Calculated properties

With DFT-PBE, we obtain for W2C (P-31m) (+2.4% biaxial strain in the (10-10) plane, other dimensions held) an average DOS within approximately ±0.2 eV of the Fermi level of 0.614 states/eV per atom. Calculations on Rb2NiTe2 (Immm) with DFT-PBE yield a lowest optical phonon frequency at Γ (imaginary shown as negative) of 40.18 cm⁻¹. Calculations on MoReS6 (P4/m) with DFT-PBE yield a volume of 20.8 Å3/atom. Calculations on La2TiCoO6 (Fm-3m) (at 16 GPa) with WC yield a magnetic moment of 0.10 μ_B/atom. With PET-OMat-S (machine-learned potential), we obtain for ordered Sn0.1Si0.9 (Cm) an incompressibility of 79 GPa. Calculations on GaBN2 (P3m1) with DFT-r2SCAN yield a volume of 8.6 Å3/atom. Calculations on Fe2CoCu (Pmmm) with DFT-r2SCAN yield an average DOS within approximately ±0.4 eV of the Fermi level of 0.739 states/eV per atom, a spin polarization near the Fermi level of -63.23 % and a max. atomic spin moment m_s of 2.796 Bohr magnetons. In experiments on BaSnP2O8 (C2/m), a = 8.214, b = 5.246, c = 7.894 Å (single crystal, single-crystal X-ray diffraction, on the paper's own axes). In experiments on unstrained BaSnP2O8 (C2/m), the density is 4.369 g/cm³ (single crystal, 298 K, X-ray density, single-crystal X-ray diffraction). With DFT-PBE, we obtain for BaSnP2O8 (C2/m) (-4.5% uniaxial strain along [010]) an a-axis lattice constant of 8.541 Å, a unit-cell edge length b of 5.066 Å, a unit-cell edge length c of 8.130 Å, a density of 4.222 g/cc, a mean NN distance of 1.689 Å and a shortest center-to-vertex distance in the Sn coordination polyhedron of 2.035 Å. With CHGNet 0.3.0 (machine-learned potential), we obtain for NaTiNBr (R3m) (-1% equibiaxial strain in (11-20)) a volume of 16.3 Å3/atom. Calculations on SnSSe (P2/m) (uniaxial strain ∥ [001]: +3%) with MACE-MPA-0+D3(BJ) (machine-learned potential) yield a volume of 24.2 Å3/atom. Calculations on VHfSSe3 (P3m1) with PBE+D3(BJ) yield an average DOS within approximately ±0.2 eV of the Fermi level of 0.311 states/eV per atom, a spin polarization near the Fermi level of 63.34 % and a max. atomic spin moment m_s of 1.139 Bohr magnetons. Calculations on TiReTe4 (P-6m2) (under an applied pressure of 3 GPa) with rVV10 yield a volume of 25.8 Å3/atom. With optB88-vdW, we obtain for SrGe2 (I4/mmm) an elastic stiffness c44 of -5.94 GPa. With DFT-r2SCAN, we obtain for Pb4C3Ge (Amm2) a volume of 21.9 Å3/atom. Calculations on a sheet of YI3 (on the lattice of BiI3) with DFT-HSE06 yield an ionization potential (IP) of 7.40 eV. With DFT-PBEsol, we obtain for a free-standing 2D crystal of ScGe2SbS5 (both in-plane lattice constants changed by +0.5%) a strain energy per atom of 0.405 meV atom⁻¹ and an average in-plane stress σ_2D (+ tensile, − compressive) of 0.933 N/m. When Ge (diamond cubic, Fd-3m) is measured, the highest zone-centre phonon is 300.5 cm⁻¹ (300 K, micro-Raman spectroscopy). With DFT-r2SCAN, we obtain for germanium-II (remark: without LO-TO splitting) a maximum zone-center phonon frequency (no LO-TO splitting) of 167 cm⁻¹. With DFT-r2SCAN, we obtain for Li2InSn (Fm-3m) (remark: doubtful) a mean carrier speed at the Fermi energy of 12.12 10⁵ m/s. With DFT-PBEsol, we obtain for LaAu (Cmcm) (remark: without LO-TO splitting) a maximum zone-center phonon frequency (no LO-TO splitting) of 122 cm⁻¹. In experiments on AlN (P63mc), the Poisson's ratio is 0.25 (ceramic, hot-pressed), the longitudinal speed of sound is 10.4 km/s and the transverse speed of sound is 6280 m/s (ceramic). In experiments on AlN (wurtzite, P63mc), the Debye temperature is 950 K (0 K, calorimetric). Calculations on aluminium nitride (Fm-3m) with DFT-PBEsol yield a Poisson's ratio (Hill) of 0.167, a polycrystalline longitudinal elastic wave velocity v_l of 11.72 km s⁻¹, an aggregate shear-wave velocity V_S of 7.409 km s⁻¹ and a θ_D from the mean sound velocity of 1200 K. With PET-OMat-S (machine-learned potential), we obtain for ε-TiH2 (I4/mmm) (+1% biaxial strain in the (110) plane, other dimensions held) (remark: without LO-TO splitting) a maximum zone-center phonon frequency (no LO-TO splitting) of 1262 cm⁻¹. With AM05, we obtain for InAuSb2 (C2/m) a formation energy per atom of 0.02 eV/atom. With PET-OMat-S+D3(BJ) (machine-learned potential), we obtain for ordered WSe1.75Te0.25 (Cm) (remark: without LO-TO splitting) a maximum zone-center phonon frequency (no LO-TO splitting) of 301 cm⁻¹. Calculations on Mg2HfGeO6 (R3) with LAK yield a conduction-band effective mass of 0.47 m0. Calculations on Si5C4Ge (I-4m2) (+0.5% uniaxial strain along [001]) with DFT-r2SCAN yield an a-axis lattice constant of 3.180 Å, a unit-cell edge length c of 23.64 Å, a density of 3.627 g/cc, a mean NN distance of 1.944 Å, a shortest center-to-vertex distance in the Ge coordination polyhedron of 2.315 Å and a d_max from Ge to its first coordination shell of 2.315 Å. With LAK, we obtain for Sr2TiRuO6 (I4/m) (-0.8% equibiaxial strain in (001)) a magnetic moment of 0.20 μ_B/atom. With PET-MAD-S 1.6 (machine-learned potential), we obtain for InLiO (P4/mmm) (-0.8% equibiaxial strain in (110)) a lowest optical phonon frequency at Γ (imaginary shown as negative) of 144.2 cm⁻¹. Calculations on CaTlNiO4 (P212121) with PBE+U yield an a-axis lattice constant of 5.724 Å, a unit-cell edge length b of 6.653 Å and a unit-cell edge length c of 10.64 Å. Calculations on ordered W0.5Mo0.5O3 (P4/mmm) (under an applied pressure of 9 GPa) with PET-OMat-S (machine-learned potential) yield a volume of 13.6 Å3/atom. Calculations on YScGa4N6 (Cm) with DFT-HSE06 yield a computed bandgap of 3.75 eV. Calculations on HfMoO5 (Pm) with DFT-PBE yield a computed lowest direct band-gap energy E_dir of 1.096 eV. In the lab, Mg2SiO4 (Pnma) shows a static permittivity of 6.2 (forsterite, orthorhombic). With DFT-PBEsol, we obtain for olivine dimagnesium silicate a low-frequency dielectric constant of 7.1.